Simulation summary

| compound | symmetry | system | functional | result | expt. |
|---|---|---|---|---|---|
| In3AlP2As2 | Pmm2 | Pmm2 order | r²SCAN | lattice constant a 4.155 Å; lattice constant b 8.352 Å; lattice constant c 5.893 Å; density 4.737 g/cm³; mean distance to the nearest neighbour 2.496 Å | - |
| PtCuAl3 | P3m1 | -1% biaxial strain in the (0001) plane | AM05 | density of states within about 0.2 eV of the Fermi level 0.206 states/eV per atom; energy relative to the unstrained cell 2.707 meV/atom; mean in-plane stress, positive in tension -2.888 GPa | - |
| stannite-type Cu2HgSe4Sn | - | +4.5% axial strain along [001] at fixed cross-section | r²SCAN | mean distance to the nearest neighbour 2.512 Å; shortest distance from Hg to its first shell of neighbours 2.724 Å; longest distance from Hg to its first shell of neighbours 2.724 Å | - |
| tetragonal Ag2CoCu | No. 123 | - | r²SCAN | density of states within about 0.2 eV of the Fermi level 0.420 states/eV per atom; mean Fermi velocity 5.620 10⁵ m/s; spin polarisation near the Fermi level -33.85 %; largest spin moment on one atom 2.058 μB | - |
| cubic LaSn3 | No. 221 | fixed LaPb3 cell | RPBE | density of states within about 0.2 eV of the Fermi level 0.704 states/eV per atom | - |
| Ru4Ge3Si | R3 | -1% biaxial strain in the (0001) plane | GGA-PBE | volume 14.1 Å³/atom | - |
| rhombohedral ordered Sn0.25Ge0.625Si0.125 | No. 160 | biaxial ε∥ = -3%, (0001) plane | GGA-PBEsol | lattice constant a 3.993 Å; lattice constant c 42.08 Å; density 5.390 g/cm³; mean distance to the nearest neighbour 2.484 Å; shortest distance from Sn to its first shell of neighbours 2.579 Å; longest distance from Sn to its first shell of neighbours 2.729 Å | - |
| hexagonal NiPdRu2Si2 | No. 187 | - | SCAN | density of states within about 0.2 eV of the Fermi level 0.609 states/eV per atom | - |
| TaC | P63mc | - | PET-OMat-S (machine-learned potential) | volume 14.1 Å³/atom | TaC (Fm-3m): volume 11.04 Å³/atom (diffraction) |
| trigonal Al3As2P | No. 156 | - | PET-OMAD-S (machine-learned potential) | elastic constant C44 32.31 GPa; Poisson's ratio (Hill average) 0.280; Vickers hardness (empirical estimate) 5.610 GPa; longitudinal speed of sound in a polycrystal 6.084 km/s; transverse speed of sound in a polycrystal 3.362 km/s; elastic Debye temperature 397.8 K | - |
| AlSb | - | -3% [111] uniaxial strain | GGA-PBE | lowest optical phonon at the zone centre (negative if imaginary) 307.8 cm⁻¹ | - |
| stannite Cu2CdSnS4 | I-42m | - | PBEsol+D3 | volume 20.5 Å³/atom | - |